* HfMoSi (space group Pnma): PBEsol D(E) averaged from about 0.4 eV below to about 0.4 eV above EF 0.437 states/eV per atom
* tetragonal rutile vanadium dioxide, (001) surface plane, 4.3 Å film: PBE WF 4.93 eV; vs measured: VO2 (P21/c): work function 4.81 eV
* MoO3-II (space group P21/m): HSEsol theoretical direct band gap 4.201 eV; vs measured: MoO3 (orthorhombic alpha-MoO3, Pnma): smallest direct gap 3.2 eV (nanostructure, diffuse reflectance spectroscopy)
* 24R-silicon carbide, Al incorporated on the Si sublattice (site 6 of 8), 12.5% Al: PBE+D3(BJ) theoretical largest energy gap near the Fermi level 0.728 eV, theoretical E_gap (HOMO-LUMO) 0.000 eV; vs measured: undoped SiC (24R, R3m): band gap 2.73 eV (indirect, exciton energy gap, free-exciton binding energy not added, low temperature, optical absorption and luminescence)
* low kalsilite (AlKSiO4), Sb incorporated on the Si sublattice, 1 in 6: r2SCAN theoretical largest energy gap near the Fermi level 2.318 eV, theoretical E_gap (HOMO-LUMO) 1.137 eV
* tetragonal zirconia, neutral Zr-site vacancy, 24-atom cell, Zr-rich: r2SCAN energy of formation 16.84 eV
* Pt2Sn3 (space group P63/mmc), neutral Sn-on-Pt antisite, 30-atom cell: PBE (remark: doubtful) D(E) averaged from about 0.4 eV below to about 0.4 eV above EF 0.357 states/eV per atom
* orthorhombic NbAgK2S4 (space group No. 70): r2SCAN (remark: doubtful) electron effective mass m* 1.64 m_e
* Lu (space group P63/mmc), (0001) surface, 16.4 Å film: MS2 WF 3.50 eV; vs measured: Lu (P63/mmc): work function 3.15 eV
* Co2Ag (space group P-3m1): AM05 D(E) averaged from about 0.4 eV below to about 0.4 eV above EF 0.887 states/eV per atom, electron spin polarization in an energy window around EF -62.90 %, maximum local spin moment 1.712 μB
* B20 nickel monosilicide (space group No. 198), (001) surface plane, 11.3 Å film: r2SCAN D(E) averaged from about 0.2 eV below to about 0.2 eV above EF 0.313 states/eV per atom
* In2SeS, isolated sheet: PBE+D3 (remark: doubtful) CBM depth below vacuum 4.75 eV
* hexagonal Ca2Cl3Br (space group No. 187), (11-20) surface plane, 4.7 Å film: PBE+D3(BJ) (remark: doubtful: it includes the strain energy of another functional's geometry) surface energy 0.21 J m⁻²
* trigonal Ge2SbGaTe5 (space group No. 156), neutral Te-site vacancy (next to 6 Ge), 36-atom cell: rev-vdW-DF2 D(E) averaged from about 0.4 eV below to about 0.4 eV above EF 0.336 states/eV per atom
* hexagonal MoWS2Se2 (space group No. 187), vanadium incorporated on the Mo sublattice, 1 in 4: PBE+D3(BJ) cell length a 3.211 Å, c lattice constant 12.38 Å, average distance from the dopant site to its 6 nearest neighbors 2.467 Å, ΔV/V (per-atom volumes) -0.656 %
* monoclinic Y2O3 (space group C2/m), (100) surface, 18.2 Å film: r2SCAN CBM depth below vacuum 1.25 eV; vs measured: Y2O3 (Ia-3): electron affinity 1.84 eV